Simulation summary

Task: estimate the PET-OMat-S (machine-learned potential) result for ZrPtSi2 in Pmn2_1 (-2.4% equibiaxial strain in (010)).
Answer: average volume per atom 15.6 Å^3/atom

Task: estimate the hybrid DFT (HSE06) result for PbHfO2S in P4/mmm (at 6 GPa).
Answer: computed direct band gap 1.837 eV

Task: estimate the DFT (PBEsol) result for Ga4PbSi in R3m (uniaxial strain ∥ [0001]: +1%).
Answer: lattice parameter a 3.882 Å, c lattice constant 28.73 Å, ρ 6.832 g/cc, average nearest-neighbor distance ⟨d_NN⟩ 2.682 Å, minimum first-shell distance around Si 2.566 Å and longest center-to-vertex distance in the Si coordination polyhedron 2.688 Å

Task: estimate the DFT (PBE) result for CdZnSSe in P3m1.
Answer: lattice parameter a 4.106 Å, c lattice constant 13.59 Å, ρ 4.833 g/cc, average nearest-neighbor distance ⟨d_NN⟩ 2.475 Å, minimum first-shell distance around Zn 2.355 Å and longest center-to-vertex distance in the Zn coordination polyhedron 2.508 Å

Task: estimate the rVV10 result for InCuS in Pma2.
Answer: average volume per atom 24.6 Å^3/atom

Task: estimate the GFN1-xTB (tight binding) result for SiGe in Cm (under an applied pressure of 1 GPa) (remark: without LO-TO splitting).
Answer: top zone-centre optical mode 440 1/cm
When Si0.5Ge0.5 (diamond-type random alloy, Fd-3m) is measured, the highest zone-centre phonon is 490 cm⁻¹ (film, 300 K, Raman scattering).

Q: What does optB88-vdW give for VSnS4 in P-3m1?
A: The highest spin magnetic moment among all atomic sites is 1.201 μ_B.

Task: estimate the MACE-MPA-0 (machine-learned potential) result for Hf3Ru2CoAs3 in Amm2 (remark: without LO-TO splitting).
Answer: top zone-centre optical mode 249 1/cm

Q: What does rev-vdW-DF2 give for Mn2CoNiGe2 in P-6m2?
A: The average volume per atom is 12.2 Å^3/atom.

Q: What does DFT (PBE) give for an ultrathin sheet of BiScSTe2 (+1% equibiaxial in-plane strain) (remark: doubtful)?
A: The E_vac − E_CBM is 5.08 eV.

Task: estimate the DFT-LDA result for SiC in Cm (+0.8% uniaxial strain along [010]).
Answer: density of electronic states g(E) within roughly 0.2 eV on either side of the Fermi level 0.211 states/eV per atom

Task: estimate the DFT (PBEsol) result for anatase-type ZrO2 in I41/amd.
Answer: ρ 4.840 g/cc, average nearest-neighbor distance ⟨d_NN⟩ 2.061 Å, lattice parameter a 3.990 Å, c lattice constant 10.62 Å and smallest separation between any zirconium atom and another atom 2.061 Å
In experiments on ZrO2 (phase not stated), the density is 5.68 g/cm³ (powder, 298 K).

Task: estimate the SCAN result for Ag2CuSn in P2_1/m (-2.25% equibiaxial strain in (010)).
Answer: density of electronic states g(E) within roughly 0.2 eV on either side of the Fermi level 0.245 states/eV per atom

Q: What does hybrid DFT (HSE06) give for Hf2N2Te in P-3m1?
A: The computed bandgap energy is 0.00 eV.

Task: estimate the DFT (PBE) result for EuAgAs in P6_3/mmc.
Answer: highest spin magnetic moment among all atomic sites 6.763 μ_B

Q: What does SevenNet-0 (machine-learned potential) give for TiSiO4 in P2 (-3.6% uniaxial strain along [010])?
A: The total energy per atom referenced to zero strain is 4.686 meV atom⁻¹ and the uniaxial stress (tension positive) is -2.400 GPa.